DFT results

* diamond cubic Si (Fd-3m): GW (G0W0@PBE) computed band gap E_g 1.1 eV; vs experimental value: band gap 1.1 eV (bulk)
* Pb3SnZr2O9 (Cmmm): HSE06@PBE computed band gap E_g 3.7 eV
* orthorhombic germanium selenide: DFT (PBE) computed band gap E_g 0.6 eV; vs experimental value: band gap 1.08 eV (indirect)
* TaNbN2 (Imm2): optB88-vdW computed band gap E_g 0.0 eV
* 1T-tantalum disulfide, -0.5% uniaxial strain along [1-100]: PBE+D3(BJ) computed band gap E_g 0.0 eV
* CuTaS3 (Pnma), +1.5% biaxial strain in the (001) plane, other dimensions held: DFT (PBEsol) computed band gap E_g 0.4 eV; vs experimental value: unstrained CuTaS3 (Pnma): band gap 1.24 eV (photoluminescence)
* Ga5As4Sb (R3m), -2.4% uniaxial strain along [0001]: DFT-LDA computed band gap E_g 0.0 eV
* Sn5Cd3O8 (P4mm): rVV10 computed band gap E_g 0.0 eV
* Li8Se3O (Pm-3m): DFT (r2SCAN) computed band gap E_g 3.0 eV
* Ga4TeSe2S (P3m1): PBEsol+D3(BJ) computed band gap E_g 0.5 eV
* rhombohedral tin(II) telluride: WC (remark: doubtful: so small a gap may close between the k-points) computed band gap E_g 0.1 eV; vs experimental value: SnTe (Fm-3m): band gap 0.18 eV
* CrBr3 (chromium tribromide), nanosheet, +1% biaxial strain in its plane: hybrid DFT (HSE06) computed band gap E_g 2.9 eV
* Ti3SnSe8, nanosheet: rSCAN computed band gap E_g 0.0 eV
* FeSi-type cobalt monosilicide, -2% biaxial strain in the (001) plane: PBEsol0 computed band gap E_g 0.9 eV
* Sr2SnTiO6 (P4/mmm): DFT (r2SCAN) computed band gap E_g 3.3 eV
* Mg4ZrSnO8 (F-43m): HSEsol computed band gap E_g 4.2 eV
* In5NP3As (P1), Cm order: hybrid DFT (HSE06) computed band gap E_g 0.0 eV
* orthorhombic silicon disulfide: PBE+D3(BJ) computed band gap E_g 2.6 eV
* Cd3SeTe2 (P3m1), -3.6% uniaxial strain along [0001], other dimensions held: DFT-LDA computed band gap E_g 0.3 eV
* TaMo5N6 (C2/m), +3% biaxial strain in the (001) plane: DFT-LDA computed band gap E_g 0.0 eV
* Pb2ZrHfO6 (P4/mmm): hybrid DFT (HSE06) computed band gap E_g 3.5 eV
* Ag2AuAsCl6 (Fm-3m): r2SCAN+D3(BJ) computed band gap E_g 0.0 eV
* Pb3Zr2TiO9 (Pm), +1.6% biaxial strain in the (010) plane: hybrid DFT (HSE06) computed band gap E_g 4.0 eV
* stage-1 LiC6, +3% biaxial strain in the (0001) plane, other dimensions held: DFT (PBEsol) computed band gap E_g 0.0 eV; vs experimental value: unstrained LiC6 (P6/mmm): band gap 0 eV (a metal, no gap)